D019 WCo3 [P63/mmc], -3% uniaxial strain along [0001] by EAM (force field) (remark: without LO-TO splitting) -> highest optical phonon frequency at Γ 326 cm^-1
ordered Cs0.5Li0.5GaS2 [I-4] by PET-OMAD-S (machine-learned potential) -> mean atomic volume 24.6 Å³/atom
ordered Sr0.5Ca0.5SnO3 [Pmc21] by r²SCAN (remark: without LO-TO splitting) -> highest optical phonon frequency at Γ 739 cm^-1
TaPt2Al [P4/mmm] by GGA-PBEsol -> stiffness matrix element C13 219.6 GPa, stiffness matrix element C33 275.1 GPa, stiffness matrix element C44 130.3 GPa, ν_VRH 0.363, aggregate compressional wave velocity VP 4.456 km s⁻¹, transverse wave speed cT in a polycrystalline solid 2.066 km s⁻¹
magnesium metasilicate (MgSiO3) [R32] by MS0 (remark: doubtful) -> hole effective mass mh* harmonically averaged over directions 2.691 mₑ
CaIr2SiPb [I4mm] by GGA-PBEsol -> E_f -0.48 eV atom⁻¹
chalcopyrite copper thiogallate, [110] axis strained uniaxially by -1% by HSE -> lattice parameter along the a axis 5.338 Å, cell length c 10.60 Å, mass per unit volume 4.343 g/cc, mean nearest-neighbour (NN) spacing 2.297 Å, shortest center-to-vertex distance in the Ga coordination polyhedron 2.289 Å, largest Ga–ligand distance in the first coordination shell 2.293 Å [experimental value: unstrained CuGaS2 (I-42d): a = 5.347 Å; unstrained CuGaS2 (chalcopyrite, I-42d): density = 4.35 g/cm³]
Cs2Rb2OIBr [I4mm] by MACE-MPA-0 (machine-learned potential) -> E_f -1.51 eV atom⁻¹
Ir2RhCu [P4mm] by MS1 -> mean atomic volume 13.2 Å³/atom
sodium metaantimonite (NaSbO2) [C2/c] by r²SCAN+D4 -> theoretical Eg 1.70 eV
TaNiSi [F-43m], under biaxial strain of -2% in the (001) plane by HSE -> N(E) within ~0.2 eV of EF 0.481 states/eV per atom, average Fermi velocity 5.318 10⁵ m/s, strain energy 10.54 meV atom⁻¹, mean in-plane normal stress in the tension-positive convention -6.256 GPa
MnFeIr6Al4 [C2/m] by r²SCAN+rVV10 (remark: doubtful: it includes the strain energy of another functional's geometry) -> enthalpy of mixing ΔH_mix from the P-3m1 end members MnIr3Al2 and FeIr3Al2 -11.56 meV atom⁻¹
CdAlGaSe3Te [P1] by BEEF-vdW -> average electron effective mass 0.17 mₑ
Mg4SnGe [P4/mmm] by GGA-PBEsol -> VRH shear modulus G 33.30 GPa, E_VRH 81.09 GPa, largest normal-mode wavenumber at the simulation cell's Brillouin-zone center 310.2 cm^-1, enthalpy of mixing ΔH_mix from the Fm-3m end members Mg2Ge and Mg2Sn 14.89 meV atom⁻¹, ν_VRH 0.217, aggregate compressional wave velocity VP 5.202 km s⁻¹
Pt5AlGa [P4/mmm] by GGA-PBEsol -> N(E) within ~0.2 eV of EF 0.730 states/eV per atom, VRH shear modulus G 81.46 GPa, E_VRH 216.7 GPa, stiffness matrix element C11 301.6 GPa, stiffness matrix element C12 190.9 GPa, stiffness matrix element C13 172.2 GPa
krypton (Kr) [P63/mmc] by DFT-LDA -> theoretical Eg 6.84 eV [experimental value: Kr (Fm-3m): band gap = 11.6 eV (exciton series limit in absorption and reflection)]
ordered Cd0.75Zn0.25S0.75Te0.25 [P3m1] by DFT-LDA -> stiffness matrix element C44 13.46 GPa, ν_VRH 0.370, aggregate compressional wave velocity VP 3.980 km s⁻¹, transverse wave speed cT in a polycrystalline solid 1.808 km s⁻¹, ΘD (elastic) 207.5 K
ordered HgS0.75Se0.25 [I4/mmm] by PET-MAD-S 1.6 (machine-learned potential) (remark: without LO-TO splitting) -> highest optical phonon frequency at Γ 244 cm^-1
TiSi3C4 [Pmm2], under biaxial strain of -0.5% in the (001) plane by GFN1-xTB (tight binding) -> mean atomic volume 11.3 Å³/atom
ordered BaSe0.8Te0.2 [Immm], in the Pb5Se4Te lattice by GGA-PBEsol -> mean nearest-neighbour (NN) spacing 3.056 Å, average nearest-neighbor distance at the 6-coordinate Ba site 3.088 Å
Ga2AlB3N2P4 [Cm], under biaxial strain of +1.5% in the (001) plane by HSE -> lattice parameter along the a axis 17.67 Å, length of lattice vector b 3.345 Å, cell length c 5.770 Å, mass per unit volume 3.634 g/cc, mean nearest-neighbour (NN) spacing 1.878 Å, shortest center-to-vertex distance in the Al coordination polyhedron 2.214 Å
hafnium diantimonide (HfSb2) [P4/nmm] by SevenNet-l3i5 (machine-learned potential) -> lowest zone-centre optic mode frequency (negative when imaginary) 25.19 cm^-1
ilmenite-type LiNbO3 [R-3], +3% shear strain between [1-100] and [11-20] by PET-OMat-S (machine-learned potential) -> lowest zone-centre optic mode frequency (negative when imaginary) 158.4 cm^-1
TiPd2Cu [I4/mmm] by r²SCAN+SOC -> E_f -0.54 eV atom⁻¹
K2PCl5 [I4mm] by r²SCAN -> E_f -1.46 eV atom⁻¹
half-Heusler MgNiSb [F-43m] by r²SCAN+rVV10 -> N(E) within ~0.2 eV of EF 0.461 states/eV per atom, average Fermi velocity 6.954 10⁵ m/s
Sr2CdSb2 [Cmc21], +1% uniaxial strain along [001] by DFT-LDA -> theoretical lowest direct bandgap 0.546 eV
MnCo2Al [Fm-3m], +0.8% biaxial strain in the (001) plane by r²SCAN -> theoretical Eg 0.00 eV
tetragonal potassium azide by SG4 -> mean atomic volume 16.7 Å³/atom [experimental value: volume = 16.62 Å³/atom (diffraction)]
YSc3In2N6 [P3m1], (10-10) in-plane biaxial strain of +4.5%, no out-of-plane cell relaxation by HSE -> theoretical lowest direct bandgap 1.951 eV, strain energy 67.69 meV atom⁻¹, mean in-plane normal stress in the tension-positive convention 17.78 GPa
NbRu2RhAl2 [P4mm] by revTPSS -> mean atomic volume 14.1 Å³/atom
InNiSb [F-43m] by PBEsol+DMFT -> theoretical Eg 0.00 eV